Calculated properties

- KNa₂Au₃Te₃ (space group R3̄c): DFT-r2SCAN V/N 30.1 Å³ per atom
- Ca2HfTe4 (space group Cmmm): r2SCAN+rVV10 V/N 34.0 Å³ per atom
- LaSbSiO₆ (space group P2₁/m): DFT-r2SCAN V/N 13.4 Å³ per atom
- LiBeGeO3 (space group P-1): DFT-HSE06 V/N 11.0 Å³ per atom
- Ta₂Ir₃Cu₅ (space group P4/mmm), spin polarisation off: DFT-PBE V/N 13.9 Å³ per atom
- Ni₃SiSe (space group P2₁/m): r2SCAN+rVV10 V/N 13.4 Å³ per atom
- LaMnSiN₃ (space group Cm): DFT-r2SCAN V/N 13.2 Å³ per atom
- Y₃AsTe₂Cl₂ (space group Cmmm): r2SCAN+rVV10 V/N 29.6 Å³ per atom
- TlAg(NO₂)₂ (space group C2/m): DFT-r2SCAN V/N 15.9 Å³ per atom
- Cs₄AsI (space group P2₁/m): r2SCAN+rVV10 V/N 47.0 Å³ per atom
- ZrSiTe (space group P4/nmm): optB86b-vdW V/N 21.6 Å³ per atom; vs measured: volume 21.58 Å³/atom (diffraction)
- 4Hb-TaSe₂: DFT-PBE V/N 23.9 Å³ per atom; vs measured: volume 21.75 Å³/atom (diffraction)
- Y6UO12 (space group R-3): DFT-r2SCAN V/N 14.1 Å³ per atom
- GdTh₂As₂Te (space group P6₃/mmc): DFT-PBE V/N 28.2 Å³ per atom
- Li₁₄Si₃O₁₃ (space group P1̄): DFT-r2SCAN V/N 9.1 Å³ per atom
- AlNb₃O₆ (space group R3̄): DFT-r2SCAN V/N 12.6 Å³ per atom
- Cs4SiTe4 (space group I-42m): DFT-PBE V/N 69.4 Å³ per atom; vs measured: Cs4SiTe4 (P-43n): volume 47.64 Å³/atom (293 K, diffraction)
- Ca₂InF₇ (space group Aem2): DFT-r2SCAN V/N 12.3 Å³ per atom
- Th₃SbN₃F₃ (space group R3m): r2SCAN+rVV10 V/N 17.6 Å³ per atom
- Ra₂MnReO₆ (space group Fm3̄m): DFT-r2SCAN V/N 14.2 Å³ per atom
- LiRhSi (space group P4/nmm): DFT-r2SCAN V/N 16.1 Å³ per atom
- Rb2Mn2Co2H13 (space group Imm2): DFT-r2SCAN V/N 9.2 Å³ per atom
- VOCl₂ (space group Imm2): DFT-r2SCAN V/N 19.7 Å³ per atom
- Rb2AgGaBr6 (space group I4/m): r2SCAN+rVV10 V/N 29.8 Å³ per atom